DFT results

DFT-PBE predicts that cubic ScPb2TaO6 in Fm-3m has an atomic volume of 13.8 Å^3/atom. DFT (r2SCAN) predicts that Cd3STe2 in I-4m2 ((100)-plane biaxial strain: +2%, cell clamped out of plane) has a ΔE vs. the undeformed cell of 7.003 meV/atom and a mean biaxial stress (tension positive) of 1.907 GPa. GFN1-xTB (tight binding) predicts that Al4NPAs2 in P-42m has a K_0 of 73 GPa. SevenNet-l3i5 (machine-learned potential) gives CuZnO2 in P3m1 a lowest zone-center optical phonon frequency (negative if imaginary) of 32.73 cm⁻¹. HSE06@PBE gives MgIn2GeO6 in R3 a calculated VBM–CBM gap of 3.66 eV. GFN1-xTB (tight binding) predicts that In2Ga3P5 in R3m (-1.5% biaxial strain in the (0001) plane) has an atomic volume of 23.2 Å^3/atom. DFT (r2SCAN) gives NaFeSn2O6 in C2/c (+1.6% biaxial strain in the (001) plane, other dimensions held) (remark: not the ground state) a conduction-band effective mass of 2.06 m0. PET-OMat-S (machine-learned potential) gives NaCl-type barium telluride an atomic volume of 44.6 Å^3/atom. Experiment gives it a volume of 42.62 Å³/atom (diffraction).